Formula	Space group	lab value	Functional	Result
MoMg$_{3}$O$_{6}$	R$\bar{3}$, no. 148	-	G0W0 from r2SCAN	electron energy at the onset of rapid impact ionization from G0W0 9.94 eV; calculated G₀W₀ QP energy gap taken as input to the ionization rates 4.57 eV; G0W0 onset of fast hole-initiated impact ionisation 5.1 eV; G0W0 electron lifetime at 15 eV above the CBM 1.65 fs
SrP$_{8}$	P$\bar{1}$, no. 2	-	G0W0 from r2SCAN	electron energy at the onset of rapid impact ionization from G0W0 4.52 eV; calculated G₀W₀ QP energy gap taken as input to the ionization rates 1.46 eV; G0W0 onset of fast hole-initiated impact ionisation 4.3 eV; G0W0 electron lifetime at 15 eV above the CBM 0.44 fs
In$_{2}$GeTe	I$\bar{4}$2d, no. 122	-	G0W0 from r2SCAN	electron energy at the onset of rapid impact ionization from G0W0 4.74 eV; calculated G₀W₀ QP energy gap taken as input to the ionization rates 0.44 eV; G0W0 onset of fast hole-initiated impact ionisation 3.5 eV; G0W0 electron lifetime at 15 eV above the CBM 0.47 fs
CdNbO3Cl	Pnma	-	G0W0 from r2SCAN	electron energy at the onset of rapid impact ionization from G0W0 8.74 eV; G0W0 onset of fast hole-initiated impact ionisation 14.1 eV; G0W0 electron lifetime at 15 eV above the CBM 1.08 fs; calculated G₀W₀ QP energy gap taken as input to the ionization rates 5.46 eV
Mg2NbN3	C2/m	-	G0W0 from r2SCAN	electron energy at the onset of rapid impact ionization from G0W0 6.36 eV; calculated G₀W₀ QP energy gap taken as input to the ionization rates 1.90 eV; G0W0 onset of fast hole-initiated impact ionisation 4.0 eV; G0W0 electron lifetime at 15 eV above the CBM 0.93 fs
Mo$_{2}$SeS$_{3}$	P3m1, no. 156	Mo2SeS3 (alloy, P63/mmc): optical gap 1.79 eV (1 layer, photoluminescence)	G0W0 from r2SCAN	electron energy at the onset of rapid impact ionization from G0W0 4.78 eV; calculated G₀W₀ QP energy gap taken as input to the ionization rates 1.11 eV; G0W0 onset of fast hole-initiated impact ionisation 4.2 eV; G0W0 electron lifetime at 15 eV above the CBM 0.49 fs
Zr$_{2}$Se$_{3}$S	Pm, no. 6	-	G0W0 from r2SCAN	electron energy at the onset of rapid impact ionization from G0W0 4.93 eV; calculated G₀W₀ QP energy gap taken as input to the ionization rates 1.34 eV; G0W0 onset of fast hole-initiated impact ionisation 3.5 eV; G0W0 electron lifetime at 15 eV above the CBM 0.51 fs
YScO3	Pnma	YScO3 (amorphous): band gap 6.0 eV (film)	G0W0 from r2SCAN	electron energy at the onset of rapid impact ionization from G0W0 9.39 eV; calculated G₀W₀ QP energy gap taken as input to the ionization rates 7.12 eV; G0W0 onset of fast hole-initiated impact ionisation 16.0 eV; G0W0 electron lifetime at 15 eV above the CBM 0.79 fs
CdCaF$_{4}$	I4$_{1}$/amd, no. 141	-	G0W0 from r2SCAN	electron energy at the onset of rapid impact ionization from G0W0 15.06 eV; calculated G₀W₀ QP energy gap taken as input to the ionization rates 8.30 eV; G0W0 onset of fast hole-initiated impact ionisation 17.3 eV; G0W0 electron lifetime at 15 eV above the CBM 8.69 fs
cubic antiperovskite Ca$_{3}$PN	-	-	G0W0 from r2SCAN	electron energy at the onset of rapid impact ionization from G0W0 6.48 eV; calculated G₀W₀ QP energy gap taken as input to the ionization rates 2.06 eV; G0W0 onset of fast hole-initiated impact ionisation 9.1 eV; G0W0 electron lifetime at 15 eV above the CBM 0.37 fs
Al$_{2}$SiTe	I$\bar{4}$2d, no. 122	-	G0W0 from r2SCAN	electron energy at the onset of rapid impact ionization from G0W0 4.87 eV; calculated G₀W₀ QP energy gap taken as input to the ionization rates 1.85 eV; G0W0 onset of fast hole-initiated impact ionisation 4.4 eV; G0W0 electron lifetime at 15 eV above the CBM 0.43 fs
HfSeS	P3m1, no. 156	-	G0W0 from r2SCAN	electron energy at the onset of rapid impact ionization from G0W0 5.45 eV; calculated G₀W₀ QP energy gap taken as input to the ionization rates 1.80 eV; G0W0 onset of fast hole-initiated impact ionisation 4.0 eV; G0W0 electron lifetime at 15 eV above the CBM 0.56 fs